Calculated properties

HfMoO$_4$(TeO$_3$) (space group P$\bar{1}$) / HSE06 / calculated band gap 4.9 eV
LiFe$_2$Cl$_5$ (space group I4$_1$/amd) / r2SCAN+U+rVV10 / energy of formation -1.3 eV/atom
fluorite-type HgF$_2$ / r²SCAN / calculated band gap 1.5 eV
MnBe$_2$ (space group P6$_3$/mmc) / GGA-PBE / volume 8 Å³/atom
LiScSn (space group P6$_3$/mmc), NM calculation / r²SCAN / energy of formation -0.6 eV/atom
BaHPO$_4$·H$_2$O (space group P1) / an optimally tuned hybrid (PBE-based) / tuned share of exact exchange at short range 34.2 % / spread of the Wannier function that it's tuned on 1.09 Å²
GeO$_2$ (space group Cmmm) / an optimally tuned hybrid with spin-orbit coupling / calculated band gap 3.7 eV; vs experiment: GeO2 (rutile, P42/mnm): band gap = 4.68 eV (10 K, optical absorption)
KReO$_4$ (space group Cmcm) / r²SCAN / calculated band gap 4.8 eV
UIr$_2$As$_2$ (space group P4/nmm) / GGA-PBE / volume 18 Å³/atom
LiAlO$_2$ (space group C2/m) / r²SCAN / net moment 0.0 μB/atom
Lu2NbO5(OH) (space group P21/c) / r²SCAN / volume 11 Å³/atom
FeNiAs (space group P4/nmm) / r²SCAN / net moment 0.9 μB/atom